{"formula": "LaHgSbO", "sg": "P4/nmm", "xc": "MACE-MPA-0 (machine-learned potential)", "volume [Å³/atom]": 23.2}
{"formula": "Rb2TlI3", "sg": "Immm", "case": "-0.75% biaxial strain in the (001) plane", "xc": "GGA-PBEsol", "volume [Å³/atom]": 45.4}
{"formula": "Y₂Cl₂I₃Br", "sg": "P1", "xc": "PET-OMat-S+D3(BJ) (machine-learned potential)", "volume [Å³/atom]": 37.9}
{"formula": "ordered Ta₀.₅Nb₀.₅P", "sg": "Pmm2", "case": "-1.5% equibiaxial strain in (010)", "xc": "r²SCAN+rVV10+SOC", "volume [Å³/atom]": 15.5}
{"formula": "BiSCl", "sg": "P3m1", "xc": "HSE06+D3", "volume [Å³/atom]": 28.7, "measured": "BiSCl (Pnma): volume = 25.79 Å³/atom (diffraction)"}
{"formula": "MoS₃", "sg": "Imma", "xc": "HISS", "volume [Å³/atom]": 18.8}
{"formula": "ordered AlP₀.₂Sb₀.₈", "sg": "I4̄", "case": "-2.4% equibiaxial strain in (001)", "xc": "PET-OMAD-S (machine-learned potential)", "volume [Å³/atom]": 26.4}
{"formula": "TaVRh₂", "sg": "P4/mmm", "xc": "GGA-PBEsol", "volume [Å³/atom]": 14.3}
{"formula": "In3BN4", "sg": "P-43m", "xc": "HISS", "volume [Å³/atom]": 12.1}
{"formula": "Cs₃Na₃H₄F₂", "sg": "Amm2", "xc": "vdW-DF2", "volume [Å³/atom]": 24.1}
{"formula": "Mo₂Ge", "sg": "I4/mmm", "xc": "r²SCAN", "volume [Å³/atom]": 15.1}
{"formula": "NbMo₂Si₆", "sg": "C222", "case": "+1% equibiaxial strain in (001)", "xc": "r²SCAN+rVV10", "volume [Å³/atom]": 13.8}
{"formula": "PtPbS2Se", "sg": "C2/m", "xc": "r²SCAN+rVV10", "volume [Å³/atom]": 25.0}
{"formula": "Rb₂Ag₂SeTe", "sg": "P6̄m2", "case": "-3% equibiaxial strain in (101̄0)", "xc": "r²SCAN", "volume [Å³/atom]": 30.8}
{"formula": "LuScN₂", "sg": "P3m1", "xc": "r²SCAN+SOC", "volume [Å³/atom]": 12.3}
{"formula": "Fr₂CsRbPt₂H₄", "sg": "Amm2", "xc": "HSE", "volume [Å³/atom]": 27.1}
{"formula": "Ti₃Sn₂S₅Se₅", "sg": "P3m1", "xc": "r²SCAN+rVV10", "volume [Å³/atom]": 22.4}
{"formula": "CdBi3N", "sg": "Pm-3m", "xc": "HISS", "volume [Å³/atom]": 23.9}
{"formula": "BaEuIr₂Ge₆", "sg": "Amm2", "xc": "GGA-PBEsol", "volume [Å³/atom]": 20.0}
{"formula": "alpha-PbO2-type SnO₂", "sg": "Pbcn", "case": "+0.8% equibiaxial strain in (001)", "xc": "rigid-ion Morse (force field)", "volume [Å³/atom]": 12.0, "measured": "unstrained SnO2 (P42/mnm): volume = 11.91 Å³/atom (diffraction)"}
{"formula": "ZrSn₇O₁₆", "sg": "P1", "xc": "MACE-MPA-0 (machine-learned potential)", "volume [Å³/atom]": 11.4}
{"formula": "Cs2V2TeSSe4", "sg": "P1", "xc": "GGA-PBEsol", "volume [Å³/atom]": 30.1}
{"formula": "GaBP₂", "sg": "P4̄m2", "case": "-1% [001] uniaxial strain", "xc": "PET-OMAD-S (machine-learned potential)", "volume [Å³/atom]": 15.3}
{"formula": "cubic spinel CdIn₂O₄", "xc": "DFT-LDA", "volume [Å³/atom]": 13.7, "measured": "volume = 13.75 Å³/atom (diffraction)"}